Simulation summary

crystal & symmetry & system & method & mean atomic volume [Å^3/atom] & experiment \\
\hline
tetragonal Sr₂CuO₂Cl₂ & #139 & uniaxial strain ε = +3% along [110] & DFT-r2SCAN & 17.9 & unstrained Sr2CuO2Cl2 (I4/mmm): volume = 17.63 Å³/atom (diffraction) \\
cubic TiMnIrGe & #216 & - & DFT-HSE06 & 13.2 & - \\
PtBr3 & P321 & - & DFT-r2SCAN & 27.5 & PtBr3 (R-3): volume = 27.06 Å³/atom (diffraction) \\
tetragonal Ag₄In₃ & #139 & - & DFT-PBEsol & 19.4 & - \\
orthorhombic Fe₃CoPt₂Ni₂ & #47 & uniaxial strain ε = +0.75% along [100] & MACE-MPA-0 (machine-learned potential) & 12.8 & - \\
CsYMnCl6 & P312 & - & DFT-PBEsol & 32.9 & - \\
trigonal CoAu₄Cu₅ & #156 & - & EAM (force field) & 14.3 & - \\
TaO2 & P21/c & - & SevenNet-0 (machine-learned potential) & 11.9 & TaO2 (I41/a): volume = 11.31 Å³/atom (diffraction) \\
cubic CuNb & #221 & - & DFT (LDA) & 14.3 & - \\
monoclinic C₂H₈N₄O₃ & #14 & under 2 GPa & PET-OMat-S+D3(BJ) (machine-learned potential) & 7.8 & C2H8N4O3 (P21/c) at ambient pressure: volume = 8.65 Å³/atom (293 K, diffraction) \\
cubic TaW₂ & #227 & - & DFT (LDA) & 16.6 & - \\
monoclinic SnReSe₄ & #12 & - & rVV10 & 24.5 & - \\
Cd5CuO6 & P31m & - & DFT-r2SCAN & 15.5 & - \\
monoclinic Al₃AsS₃ & #8 & - & MACE-MPA-0 (machine-learned potential) & 22.7 & - \\
ScMnBr5 & C2/c & - & HISS & 33.9 & - \\
monoclinic WSn₂PtS₈ & #10 & - & r2SCAN+rVV10 & 21.0 & - \\
triclinic Cd₂As₂O₇ & #2 & - & rSCAN & 13.8 & Cd2As2O7 (C2/m): volume = 13.55 Å³/atom (293 K, diffraction) \\
monoclinic Fr₄Mg₂Se₃O & #8 & - & DFT-r2SCAN & 36.0 & - \\
hexagonal Ca₉Te₂SeC₉ & #189 & - & DFT-r2SCAN & 20.1 & - \\
monoclinic Ni₃Sn₄ & #12 & uniaxial strain ε = -1.2% along [100] & DFT-PBEsol & 17.4 & unstrained Ni3Sn4 (C2/m): volume = 17.86 Å³/atom (diffraction) \\
trigonal BaIrPtO₆ & #149 & biaxially strained by +0.5% in the (0001) plane & DFT-HSE06 & 15.3 & - \\
rhombohedral LiScO₂ & #166 & - & SevenNet-l3i5+D3(BJ) (machine-learned potential) & 12.4 & - \\
rhombohedral In₂Al₅P₃As₄ & #160 & under 2 GPa & DFT-r2SCAN & 22.7 & - \\
monoclinic C₁₆H₁₀HgN₄S₄ & #5 & - & HSE06+D3 & 12.9 & volume = 12.51 Å³/atom (105 K, diffraction) \\